| crystal | space group | method | cell volume per atom [A^3/atom] | observed |
|---|---|---|---|---|
| NbWCo3Ni3 | Amm2 | PET-OMat-S (machine-learned potential) | 12 | - |
| WMoGe₂Si₂ | No. 38 | PET-MAD-S 1.6 (machine-learned potential) | 14 | - |
| Cs2CdGeTe4 | I-42m | HSE06 | 40 | - |
| SrCaAg | No. 107 | optPBE-vdW | 34 | - |
| chalcopyrite ZnGeP₂ | No. 122 | HSE06 | 20 | volume 20.05 Å³/atom (diffraction) |
| Na₃Ca₂BiO₆ | No. 70 | PBEsol | 13 | volume 13.41 Å³/atom (294 K, diffraction) |
| BaPt₂AsSb | No. 11 | MACE-MPA-0 (machine-learned potential) | 23 | - |
| NaMoF₆ | No. 225 | CHGNet 0.3.0 (machine-learned potential) | 18 | volume 17.19 Å³/atom (diffraction) |
| ZrHg | No. 123 | LDA | 20 | volume 20.65 Å³/atom (diffraction) |
| BaMg₂CuIn | No. 42 | PBEsol | 26 | - |
| Ga₂AlAsTeS₂ | No. 8 | PBEsol | 24 | - |
| TaTiSi | P4/mbm | BEEF-vdW | 16 | - |
| Y₄GaAu₃ | No. 8 | HSE06 | 24 | - |
| TiSnSe4 | C2/m | rVV10 | 25 | - |
| RbScPo₂ | No. 166 | r2SCAN | 37 | - |
| MgHfRhGa | No. 216 | r2SCAN | 17 | - |
| LaSi | No. 63 | LDA | 24 | LaSi (Pnma): volume 25.16 Å³/atom (diffraction) |
| BaSiF₆ | No. 225 | PET-MAD-S 1.6 (machine-learned potential) | 20 | BaSiF6 (R-3m): volume 13.08 Å³/atom (diffraction) |
| stishovite (SiO₂) | No. 136 | non-SCC DFTB (tight binding) | 7 | volume 7.77 Å³/atom (300 K, diffraction) |
| Nb₂AlC MAX phase | - | r2SCAN | 15 | - |
| HfPt₂Cu | No. 139 | PET-MAD-S 1.6 (machine-learned potential) | 15 | - |
| Sr₃Au₂Al₇ | No. 166 | PET-OMat-S (machine-learned potential) | 22 | - |
| Sc₄SbTeSeS | No. 10 | r²SCAN-L | 22 | - |
| RbBS2 | R-3c | HSE06 | 28 | volume 26.48 Å³/atom (diffraction) |
| ScPtNiGa | No. 187 | MACE-MPA-0 (machine-learned potential) | 16 | - |
| Cu₆BiSbTe₈ | No. 38 | r2SCAN | 28 | - |
| TiTaNi₂Al₂Si₂ | No. 25 | LDA | 13 | - |
| SnSi | P63/mmc | GFN1-xTB (tight binding) | 27 | - |
| RbK₅P₂ | No. 156 | PBEsol | 35 | - |
| InGa2AlP2As2 | Fmm2 | r²SCANh | 23 | - |
| SrI2-type EuI₂ | - | PBEsol | 38 | EuI2 (Pnma): volume 41.82 Å³/atom (293 K, diffraction) |
| Ba₂ZnIn | No. 139 | MACE-MPA-0 (machine-learned potential) | 37 | - |